Calculated properties

Crystal  Space group  Case  Functional  Remark  Result  experiment
GeSi₂N₄  P2₁/m, monoclinic  +1% biaxial strain in the (001) plane  HSE06@PBE  -  calculated Eg^dir 5.525 eV  -
TiMoS4  P-6m2  -  PBE+D3(BJ)  -  E_f -1.1 eV/atom  -
Ta₂CN  P-6m2, hexagonal  +2.4% uniaxial strain along [0001]  optB88-vdW  -  average volume per atom 11 Å^3/atom  -
MoN  P6₃/mmc, hexagonal  -  r2SCAN  -  average volume per atom 10 Å^3/atom  MoN (P63mc): volume 10.01 Å³/atom (diffraction)
La2NiSnO6  P21/c  spins ferromagnetic  r2SCAN+rVV10  -  total magnetic moment per atom 0.2 μB/atom  -
brannerite-type ZnV2O6  C2/m  -  PBEsol  -  average volume per atom 11 Å^3/atom  ZnV2O6 (C2): volume 11.07 Å³/atom (diffraction)
Rb2PtS2  Immm  +1.5% biaxial strain in the (001) plane  PBE  -  unit-cell parameter a 3.744 angstrom; lattice constant b 7.486 angstrom; cell length c 9.943 angstrom; ρ 5.126 g/cm^3; average nearest-neighbour interatomic distance 2.815 angstrom; distance from sulfur to the closest atom in its first coordination shell 2.410 angstrom  Rb2PtS2 (Immm): a = 3.64, b = 7.33, c = 9.87 Å (diffraction, on the paper's own axes)
PbSiGe₂  Ima2, orthorhombic  C2 order  r2SCAN  doubtful: it includes the strain energy of another functional's geometry  total-energy difference E − E(ordered P-4m2) 12.43 meV per atom  -
Al₂GaInO₆  Cm, monoclinic  -0.75% biaxial strain in the (010) plane  LDA  -  electron band mass 0.31 mₑ  -
Ge₃S₂Se  P-3m1, trigonal  -  PBEsol  -  ρ 5.056 g/cm^3; average nearest-neighbour interatomic distance 2.691 angstrom; unit-cell parameter a 3.826 angstrom; cell length c 9.351 angstrom; avg. NN distance at the Ge site (6 neighbors) 2.704 angstrom  -
h-BN  -  -0.75% uniaxial strain along [0001]  rev-vdW-DF2  without LO-TO splitting  highest phonon wavenumber at q = 0 (without LO–TO splitting) 1346 cm-1  unstrained BN (hexagonal, AA' stacking, P63/mmc): highest zone-centre phonon 1367 cm⁻¹ (infrared spectroscopy)
TiO2-II  Pbcn  at 6 GPa  PBE  doubtful  electron band mass 2.06 mₑ  TiO2 (anatase, I41/amd) at ambient pressure: electron mass 1 m_e (smallest effective mass, slightly oxygen-deficient)